When Mo3Fe2O8 (P63mc) is measured, the volume is 11.20 Å³/atom (diffraction). DFT-PBEsol gives kamiokite (Mo₃Fe₂O₈) a V/N of 10.8 Å^3/atom. HSEsol predicts that Ca2CuO3 (Immm) has a ΔE_f of -2.32 eV/atom. In the lab, CsCeCdSe3 (Cmcm) shows a band gap of 2.4 eV (orthorhombic). r2SCAN0 predicts that CsCeCdSe₃ (cesium cerium cadmium selenide) (Cmcm, no. 63) has a theoretical direct band gap of 4.06 eV. As measured, Cr3C2 (Pnma) has a volume of 8.98 Å³/atom (diffraction). DFT-PBEsol gives tongbaite (Cr₃C₂) a V/N of 8.5 Å^3/atom. BEEF-vdW predicts that theta-Al₁₃Fe₄ (C2/m, no. 12) has a μ_spin(Fe) of 0.00 μ_B. In experiments on CdCl2 (R-3m), the volume is 24.94 Å³/atom (diffraction). r2SCAN+rVV10 gives CdCl₂ (cadmium chloride) (R3̄m, no. 166) a V/N of 24.7 Å^3/atom. Experiment gives CaRbF3 (Pm-3m) a volume of 17.56 Å³/atom (diffraction). r2SCAN+D3 gives cubic perovskite CaRbF₃ a V/N of 17.4 Å^3/atom. PBE+D3 gives Ba₂YInSe₅ (barium yttrium indium selenide) (Cmc2₁, no. 36) a ΔE_f of -1.68 eV/atom. AM05 gives RbAuI₃ (rubidium gold iodide) (C2/m, no. 12) a ΔE_f of -0.65 eV/atom. r2SCAN+U gives Fe₂GeO₄ (Fd3̄m, no. 227) (remark: in its own antiferromagnetic order) a magnetic moment per atom of 0.00 μB/atom. Experimentally, Mo2Bi2O9 (P21/c) has an optical gap of 2.7 eV (direct transition assumed, diffuse reflectance Tauc plot). HSE06, corrected for spin-orbit coupling gives β-Mo₂Bi₂O₉ a theoretical direct band gap of 3.72 eV. BLYP predicts that vacancy-ordered double perovskite Rb2TeBr6 (Fm-3m) has a V/N of 41.9 Å^3/atom. As measured, MnS2 (Pa-3) has a = 6.104 Å (hauerite). DFT-r2SCAN gives pyrite-type MnS₂ a cell length a of 6.057 Å. r2SCAN, corrected for spin-orbit coupling predicts that Th₂Se₅ (thorium selenide) (Pbcn, no. 60) has a ΔE_f of -1.77 eV/atom. Experimentally, PbCsBr3 (Pnma) has a bulk modulus of 17.5 GPa (orthorhombic perovskite, 300 K, high-pressure synchrotron powder XRD). r2SCAN0 gives orthorhombic PbCsBr₃ (Pnma, no. 62) a bulk modulus of 19 GPa. Experimentally, Sr2Bi2O5 (Pnma) has a = 14.307 Å (powder XRD, on the paper's own axes). optB86b-vdW gives Sr2Bi2O5 (Pnma) a cell length a of 14.289 Å, a lattice parameter b of 6.199 Å and a length of lattice vector c of 7.648 Å. DFT-r2SCAN predicts that Sr2CaWO6 (P21/c) has a ΔE_f of -3.06 eV/atom. As measured, Bi2MnTe4 (R-3m) has a = 4.309, c = 40.679 Å (10 K, neutron powder diffraction). PBE+U predicts that Bi₂MnTe₄ (bismuth manganese telluride) (R3̄m, no. 166) has a cell length a of 4.386 Å and a length of lattice vector c of 42.960 Å. DFT-HSE06 gives chalcopyrite SnZnP₂ (remark: without LO-TO splitting) an ω_max(Γ) of 361 1/cm. In the lab, Cu2ZnSnS4 (I-4) shows a formation enthalpy of -468 kJ/mol (at 298 K, by reaction calorimetry from simple sulphides). r2SCAN0 predicts that Cu2ZnSnS4 (I-4) has a ΔE_f of -0.67 eV/atom. HSEsol gives pyrite-type RhSe₂ (Pa3̄, no. 205) a magnetic moment per atom of 0.00 μB/atom. HSE06+D3 gives NaCl-type LaN a theoretical band gap of 0.52 eV. When SnGeS3 (P21/c) is measured, b = 10.22, c = 6.873 Å (on the paper's own axes). optB88-vdW predicts that SnGeS₃ (P2₁/c, no. 14) has a cell length a of 7.319 Å, a lattice parameter b of 10.204 Å, a length of lattice vector c of 6.934 Å and a crystallographic angle β of 105.17 degrees. revPBE+D3 predicts that intermetallic TiAu₂ (I4/mmm, no. 139) has a ΔE_f of -0.47 eV/atom.